PET-MAD-S 1.6 (machine-learned potential) run on scandium yttrium aluminum oxide ScYAl2O6 in R32 finished: volume per atom = 9.8 Å^3/atom
DFT (PBEsol) run on bismuth vanadium telluride BiVTe4 in P2/m, -2.4% biaxial strain in the (001) plane finished: volume per atom = 27.7 Å^3/atom
DFT (PBE) run on rutile GeO2, +3% biaxial strain in the (001) plane finished: volume per atom = 10.2 Å^3/atom; vs observed: unstrained GeO2 (P42/mnm): volume 9.26 Å³/atom (diffraction)
PET-OMat-S (machine-learned potential) run on hafnium zirconium nitride HfZr2N3 in C2/m finished: volume per atom = 12.0 Å^3/atom
GFN1-xTB (tight binding) run on Si3C2Ge in P3m1, at 5 GPa finished: volume per atom = 14.4 Å^3/atom
MACE-MPA-0 (machine-learned potential) run on Cs2ZrCl3Br3 in R3m, at 3 GPa finished: volume per atom = 31.0 Å^3/atom
PET-OMat-S (machine-learned potential) run on Ga4P3Sb in Cm finished: volume per atom = 22.9 Å^3/atom
r2SCAN+rVV10 run on potassium magnesium tin fluoride K2MgSnF6 in C2/m finished: volume per atom = 15.0 Å^3/atom
PET-MAD-S 1.6 (machine-learned potential) run on C11b WSi2 finished: volume per atom = 13.3 Å^3/atom; vs observed: volume 13.48 Å³/atom (diffraction)
r2SCAN meta-GGA run on SiGe in Imm2 finished: volume per atom = 22.6 Å^3/atom
DFT (PBE) run on tin germanide Sn3Ge5 in P-43m finished: volume per atom = 28.4 Å^3/atom
r2SCAN meta-GGA run on RuCoIrPtSi8 in Pmm2, -1.2% biaxial strain in the (001) plane finished: volume per atom = 14.5 Å^3/atom
PBE+D3(BJ) run on Ba2OS in R-3m finished: volume per atom = 27.0 Å^3/atom
PET-OMAD-S (machine-learned potential) run on tantalum niobium vanadium nitride Ta2Nb2V3N7 in C2/m, +2.4% biaxial strain in the (001) plane finished: volume per atom = 9.9 Å^3/atom
DFT (PBEsol) run on bismuth phosphide BiP in F-43m finished: volume per atom = 32.9 Å^3/atom
DFT (PBE) run on intermetallic Mo2Fe in Fmmm, +3% uniaxial strain along [001] finished: volume per atom = 14.6 Å^3/atom
MACE-MPA-0 (machine-learned potential) run on zirconium titanium vanadium oxide ZrTiV2O8 in Cm finished: volume per atom = 13.0 Å^3/atom
DFT (PBEsol) run on SnO2 in P6222 finished: volume per atom = 22.7 Å^3/atom; vs observed: SnO2 (P42/mnm): volume 11.92 Å³/atom (diffraction)
PBE+U run on TlPbCr2F9 in C2/c finished: volume per atom = 15.1 Å^3/atom
DFT (PBE) run on lithium tantalum niobium oxide Li2TaNbO6 in R3 finished: volume per atom = 10.8 Å^3/atom
PBE+U run on lutetium manganese nickel oxide LuMn3Ni4O12 in Im-3 finished: volume per atom = 9.9 Å^3/atom
DFT (PBEsol) run on zirconium tin platinum telluride ZrSn2PtTe8 in C2/m finished: volume per atom = 30.3 Å^3/atom
DFT (PBE) run on γ''-NbNi3 in I4/mmm finished: volume per atom = 12.4 Å^3/atom; vs observed: volume 12.14 Å³/atom (diffraction)
r2SCAN+rVV10 run on α-GaAsO4 finished: volume per atom = 13.3 Å^3/atom; vs observed: volume 13.63 Å³/atom (293 K, diffraction)
DFT (PBEsol) run on CoNiGeSi in Pmmm, at 9 GPa finished: volume per atom = 11.0 Å^3/atom
DFT (PBEsol) run on Pb8SSe3Te4 in C2/m finished: volume per atom = 30.4 Å^3/atom
r2SCAN meta-GGA run on intermetallic RhCuAl4 in P4/mmm, at 5 GPa finished: volume per atom = 15.8 Å^3/atom
DFT (PBEsol) run on Zn4Te3Se in P-43m finished: volume per atom = 26.5 Å^3/atom
PET-MAD-S 1.6 (machine-learned potential) run on defect chalcopyrite ZnGa2Te4 in I-4 finished: volume per atom = 30.7 Å^3/atom
PBEsol+D3(BJ) run on wurtzite GaAs in P6_3mc finished: volume per atom = 22.5 Å^3/atom; vs observed: GaAs (F-43m): volume 22.59 Å³/atom (diffraction)
DFT-LDA run on α-quartz SiO2 in P3_221 finished: volume per atom = 12.3 Å^3/atom; vs observed: volume 12.58 Å³/atom (298 K, diffraction)
DFT (PBEsol) run on In2BP2As in P3m1 finished: volume per atom = 21.4 Å^3/atom